Calculated properties

ordered SnS<sub>0.2</sub>Se<sub>0.8</sub> (No. 12), (110) facet, 7.9 Å thin film
functional: PBEsol
E<sub>vac</sub> − E<sub>CBM</sub>: 4.02 eV

NiCuC<sub>4</sub>N<sub>4</sub>, 2D slab
functional: optB88-vdW
E<sub>vac</sub> − E<sub>CBM</sub>: 5.74 eV

CaZnSn (No. 62), (001) facet, 4.0 Å thin film
functional: r2SCAN+SOC
E<sub>vac</sub> − E<sub>CBM</sub>: 2.29 eV

WMo<sub>2</sub>Se<sub>3</sub>Te<sub>3</sub>, 2D slab
functional: vdW-DF-C09
remark: doubtful
E<sub>vac</sub> − E<sub>CBM</sub>: 3.68 eV

In4Se3S, sheet
functional: HSE06
remark: doubtful
E<sub>vac</sub> − E<sub>CBM</sub>: 4.13 eV

BaYAgSe<sub>3</sub> (No. 63), (110) facet, 8.1 Å thin film
functional: r2SCAN+rVV10
E<sub>vac</sub> − E<sub>CBM</sub>: 2.82 eV

CuInSTe (No. 9), (010) facet, 12.4 Å thin film
functional: WC
E<sub>vac</sub> − E<sub>CBM</sub>: 4.15 eV

Pb<sub>2</sub>SnSeTe<sub>2</sub> (No. 156), (11-20) facet, 6.7 Å thin film
functional: HISS+SOC
E<sub>vac</sub> − E<sub>CBM</sub>: 4.03 eV

CaAg<sub>4</sub>P<sub>2</sub> (No. 136), (001) facet, 4.1 Å thin film
functional: r²SCAN
E<sub>vac</sub> − E<sub>CBM</sub>: 3.84 eV

SrNiH<sub>6</sub> (No. 166), (11-20) facet, 11.6 Å thin film
functional: PBEsol
E<sub>vac</sub> − E<sub>CBM</sub>: 3.75 eV

Cs<sub>4</sub>TlCl<sub>5</sub> (No. 79), (110) facet, 7.6 Å thin film
functional: r²SCAN
E<sub>vac</sub> − E<sub>CBM</sub>: 0.69 eV

CsK<sub>2</sub>AsO<sub>4</sub> (No. 121), (100) facet, 9.6 Å thin film
functional: r2SCAN+D3(BJ)
E<sub>vac</sub> − E<sub>CBM</sub>: 1.85 eV

CsLiPbSe<sub>2</sub>, (001)-oriented film, ca. 10 Å thick, in the ordered crystal's own setting, outermost Cs sites occupied by Tl
functional: PBEsol
E<sub>vac</sub> − E<sub>CBM</sub>: 3.66 eV

ordered ZnS<sub>0.6</sub>Se<sub>0.4</sub> (No. 44), (100) facet, 7.7 Å thin film
functional: sX-LDA
E<sub>vac</sub> − E<sub>CBM</sub>: 3.63 eV

HfSn2S4Se2 (C2/m), sheet, 2 layers
functional: rVV10
E<sub>vac</sub> − E<sub>CBM</sub>: 5.79 eV

Hf3Zr2Se10 (C2/m), sheet, 1 layer
functional: r2SCAN+D3(BJ)-ATM
E<sub>vac</sub> − E<sub>CBM</sub>: 5.05 eV

HgIn<sub>4</sub>P<sub>4</sub>S (No. 160), (11-20) facet, 4.2 Å thin film
functional: N12-SX
E<sub>vac</sub> − E<sub>CBM</sub>: 3.20 eV

tetragonal LiYF<sub>4</sub>, (001) facet, 5.3 Å thin film
functional: vdW-DF-cx
E<sub>vac</sub> − E<sub>CBM</sub>: 1.50 eV

Cu<sub>2</sub>ZnI<sub>4</sub> (No. 121), (101) facet, 5.3 Å thin film
functional: r2SCAN+D3(BJ)-ATM
E<sub>vac</sub> − E<sub>CBM</sub>: 2.58 eV

double perovskite Sr<sub>2</sub>LuNbO<sub>6</sub>, (010) facet, 11.6 Å thin film
functional: vdW-DF-cx
E<sub>vac</sub> − E<sub>CBM</sub>: 2.35 eV

BaCoO<sub>3</sub> (No. 63), (010) facet, 9.6 Å thin film
functional: HSE06
E<sub>vac</sub> − E<sub>CBM</sub>: 2.89 eV

TiBr2 (C2/m), sheet, 2 layers
functional: r2SCAN+D3(BJ)
E<sub>vac</sub> − E<sub>CBM</sub>: 4.23 eV

ordered Mg<sub>0.5</sub>Cd<sub>0.5</sub>S (No. 8), (010) facet, 10.2 Å thin film
functional: HSE06
E<sub>vac</sub> − E<sub>CBM</sub>: 3.44 eV

Ruddlesden-Popper Ba2SnO4 (I4/mmm), (100) surface, 4.2 Å film
functional: PBEsol
E<sub>vac</sub> − E<sub>CBM</sub>: 2.18 eV

GeAs<sub>2</sub> (No. 55), 2D slab, N = 2 layers
functional: r2SCAN+D3(BJ)
E<sub>vac</sub> − E<sub>CBM</sub>: 4.01 eV

SnGe<sub>2</sub> (No. 74), (001) facet, 6.0 Å layer with hydrogen surface passivation
functional: HSEsol
remark: doubtful: this k-mesh is coarse for a metal
E<sub>vac</sub> − E<sub>CBM</sub>: 3.43 eV

Sr2Ag2ZrS5 (C2/m), (010) surface, 5.8 Å film
functional: PBEsol
E<sub>vac</sub> − E<sub>CBM</sub>: 4.58 eV

TiGeTe<sub>6</sub> (No. 12), 2D slab, N = 2 layers
functional: HSEsol+SOC
E<sub>vac</sub> − E<sub>CBM</sub>: 4.36 eV

CdHg<sub>2</sub>SeTe<sub>2</sub> (No. 44), (100) facet, 11.3 Å thin film
functional: HSE06
E<sub>vac</sub> − E<sub>CBM</sub>: 4.34 eV

NaTl<sub>2</sub>CrCl<sub>6</sub> (No. 164), (11-20) facet, 6.9 Å thin film
functional: HSE06
E<sub>vac</sub> − E<sub>CBM</sub>: 3.75 eV

ZrSe<sub>2</sub> (No. 187), 2D slab, N = 3 layers
functional: HSE06+D3
remark: doubtful
E<sub>vac</sub> − E<sub>CBM</sub>: 5.47 eV
experiment: ZrSe2 (P-3m1): electron affinity 5.02 eV ((001) face, photoemission threshold minus known band gap)

CdSnO3 (Pnma), (100) surface, 5.6 Å film
functional: r²SCAN
E<sub>vac</sub> − E<sub>CBM</sub>: 4.90 eV